P substituting for Te (site 3 of 3) in a sheet of Sb4STe5 (1 in 10) was studied in HISS, where its theoretical largest energy gap near the Fermi level equals 0.669 eV and its theoretical electronic gap between occupied and empty levels equals 0.000 eV.

Cl incorporated on the F sublattice in rubidium hexafluorozirconate (Rb2ZrF6) in P-3m1 (1 of 18 replaced) was studied in DFT-PBEsol, where its theoretical largest energy gap near the Fermi level equals 5.623 eV and its theoretical electronic gap between occupied and empty levels equals 5.623 eV.

Within HSE06+D3(BJ), P incorporated on the S sublattice (site 1 of 5) in Sn3PtS5Se3 in Pm (1 of 10 replaced) (remark: doubtful: the moment doesn't fit the electron count, so bands are partly filled on this k-mesh) is found to have a theoretical largest energy gap near the Fermi level of 0.471 eV, a theoretical electronic gap between occupied and empty levels of 0.000 eV, a net magnetic moment of the simulation cell (spin only) of 0.750 μ_B and a maximum site-projected spin moment of 0.311 μ_B.

Within DFT-HSE06, Si incorporated on the P sublattice (site 2 of 2) in Al7P4As3 in R3 (1 of 12 replaced) is found to have a theoretical largest energy gap near the Fermi level of 1.819 eV and a theoretical electronic gap between occupied and empty levels of 0.000 eV.

rhombohedral barium titanate in R3m was studied in DFT-HSE06, where its theoretical largest energy gap near the Fermi level equals 3.744 eV and its theoretical electronic gap between occupied and empty levels equals 3.744 eV. In experiments on BaTiO3 (tetragonal perovskite), the band gap is 3.2 eV (approximate value).

Within HSE06+D3(BJ), Sn incorporated on the Sb sublattice (site 2 of 4) in Bi2Sb4Te9 in P3m1 (1 of 12 replaced) is found to have a theoretical largest energy gap near the Fermi level of 0.437 eV and a theoretical electronic gap between occupied and empty levels of 0.000 eV.

Within DFT-HSE06, a neutral Pt vacancy (site 1 of 3) in PtSe in P4_2/m (supercell size: 32 atoms) is found to have a theoretical largest energy gap near the Fermi level of 0.356 eV and a theoretical electronic gap between occupied and empty levels of 0.000 eV.

Within DFT-r2SCAN, Ga substituting for Zn (site 3 of 3) in CdZn6S7 in C2 (1 in 12) is found to have a theoretical largest energy gap near the Fermi level of 2.101 eV and a theoretical electronic gap between occupied and empty levels of 0.000 eV.

Neutral Se on the Cd site in Pb2CdSnSe4 in P2/m (supercell size: 32 atoms) was studied in MS1, where its theoretical largest energy gap near the Fermi level equals 0.275 eV and its theoretical electronic gap between occupied and empty levels equals 0.275 eV.

Within DFT-HSE06, KHClI in Pm is found to have a theoretical largest energy gap near the Fermi level of 4.877 eV and a theoretical electronic gap between occupied and empty levels of 4.877 eV.

RbSbS2 in P-1 was studied in DFT-r2SCAN, where its theoretical largest energy gap near the Fermi level equals 2.222 eV and its theoretical electronic gap between occupied and empty levels equals 2.222 eV.

Pb incorporated on the Sn sublattice in dolomite-type BaB2SnO6 (1 of 4 replaced) was studied in DFT-r2SCAN, where its theoretical largest energy gap near the Fermi level equals 3.221 eV and its theoretical electronic gap between occupied and empty levels equals 3.221 eV.

dimagnesium carbide (Mg2C) in Fm-3m was studied in r2SCAN50, where its theoretical largest energy gap near the Fermi level equals 3.628 eV and its theoretical electronic gap between occupied and empty levels equals 3.628 eV.

The neutral F interstitial in Ba2H3I in P-3m1 (supercell size: 24 atoms) was studied in DFT-HSE06 (remark: doubtful), where its theoretical largest energy gap near the Fermi level equals 1.373 eV.

Within DD-r2SCANH, Au substituting for Pb (site 2 of 2) in Pb2ZrTiO6 in R3m (1 in 8) (remark: doubtful) is found to have a theoretical largest energy gap near the Fermi level of 2.034 eV.

Within MS-B86bl, Bi incorporated on the S sublattice (next to 1 Ag, 2 Y and 1 Zr) in YAgZrS4 in Imma (1 of 16 replaced) is found to have a theoretical largest energy gap near the Fermi level of 0.422 eV and a theoretical electronic gap between occupied and empty levels of 0.000 eV.

Within HSE12s, a neutral S vacancy (site 4 of 4) in ordered In0.75Ga0.25S in Pm (supercell size: 32 atoms) is found to have a theoretical largest energy gap near the Fermi level of 1.054 eV and a theoretical electronic gap between occupied and empty levels of 1.054 eV.

Within DFT-PBEsol, a neutral Sn-on-Pb antisite in PbSn2S3 in P-1 (36-atom cell) is found to have a theoretical largest energy gap near the Fermi level of 0.640 eV and a theoretical electronic gap between occupied and empty levels of 0.640 eV.

W incorporated on the Ga sublattice in Ga2S2Te in I4_1md (1 of 16 replaced) was studied in DD-RSH-CAM, where its theoretical largest energy gap near the Fermi level equals 1.633 eV and its theoretical electronic gap between occupied and empty levels equals 1.633 eV.

Within DFT-HSE06, a neutral Bi self-interstitial in Ca8AuBi5 in I-4 (supercell size: 28 atoms) is found to have a theoretical largest energy gap near the Fermi level of 0.687 eV and a theoretical electronic gap between occupied and empty levels of 0.000 eV.

Ca incorporated on the Mg sublattice in sodalite-type Mg4P6N12S (1 of 8 replaced) was studied in DFT-PBEsol, where its theoretical largest energy gap near the Fermi level equals 4.688 eV and its theoretical electronic gap between occupied and empty levels equals 4.688 eV.

Within mBEEF, N incorporated on the O sublattice (3-fold site) in LiH3O2 in C2/m (1 of 16 replaced) is found to have a theoretical largest energy gap near the Fermi level of 4.987 eV and a theoretical electronic gap between occupied and empty levels of 0.114 eV.

Ir incorporated on the Se sublattice (site 2 of 2) in gallium selenide (GaSe) in P-6m2 (Ir doping level: 6.25%) was studied in DFT-r2SCAN, where its theoretical largest energy gap near the Fermi level equals 0.894 eV and its theoretical electronic gap between occupied and empty levels equals 0.000 eV. Experiment gives undoped GaSe (P-6m2) a band gap of 2.03 eV (300 K, quoted from Bube 1960).

A neutral S vacancy (next to 2 Cu) in Ba2Cu2HfS5 in C2/m (supercell size: 30 atoms) was studied in r2SCAN+D3(BJ) (remark: doubtful: the moment doesn't fit the electron count, so bands are partly filled on this k-mesh), where its theoretical largest energy gap near the Fermi level equals 0.246 eV and its theoretical electronic gap between occupied and empty levels equals 0.000 eV.

Within GW (G₀W₀@r2SCAN), neutral P on the As site (site 2 of 3) in Ga4Al2P3As3 in Pm (supercell size: 24 atoms) is found to have a theoretical largest energy gap near the Fermi level of 1.927 eV and a theoretical electronic gap between occupied and empty levels of 1.927 eV.

In4Al7GeP12 in P1 (close pair) was studied in DFT-HSE06, where its theoretical largest energy gap near the Fermi level equals 1.240 eV and its theoretical electronic gap between occupied and empty levels equals 0.703 eV.

Within DFT-HSE06, Sn incorporated on the Cd sublattice in chalcopyrite cadmium silicon phosphide (1 of 8 replaced) is found to have a theoretical largest energy gap near the Fermi level of 0.720 eV, a theoretical electronic gap between occupied and empty levels of 0.000 eV, a net magnetic moment of the simulation cell (spin only) of 0.000 μ_B and a maximum site-projected spin moment of 0.000 μ_B. In experiments on undoped CdSiP2 (chalcopyrite, I-42d), the band gap is 2.2 eV (298 K).

A neutral S vacancy (site 3 of 3) in MgPb4S5 in Immm (supercell size: 30 atoms) was studied in DFT-HSE06, where its theoretical largest energy gap near the Fermi level equals 0.950 eV and its theoretical electronic gap between occupied and empty levels equals 0.950 eV.

Al incorporated on the In sublattice (site 1 of 2) in ScIn4GaN6 in P3 (1 of 12 replaced) was studied in DD-RSH-CAM, where its theoretical largest energy gap near the Fermi level equals 2.253 eV and its theoretical electronic gap between occupied and empty levels equals 2.253 eV.

As incorporated on the Se sublattice in ordered Hg0.5Zn0.5Se in P-4m2 (1 of 16 replaced) was studied in DFT-HSE06, where its theoretical largest energy gap near the Fermi level equals 0.687 eV and its theoretical electronic gap between occupied and empty levels equals 0.000 eV.

Within DFT-HSE06, Au incorporated on the Ti sublattice in cubic strontium titanate (Au doping level: 12.5%) (remark: doubtful: the cell's symmetry or starting geometry may have kept it from a lower structure) is found to have a theoretical largest energy gap near the Fermi level of 1.340 eV and a theoretical electronic gap between occupied and empty levels of 0.000 eV. Experimentally, undoped SrTiO3 (perovskite, Pm-3m) has a band gap of 3.25 eV (indirect).

ScIn4AlN6 in C2 was studied in DFT-HSE06, where its theoretical largest energy gap near the Fermi level equals 2.073 eV and its theoretical electronic gap between occupied and empty levels equals 2.073 eV.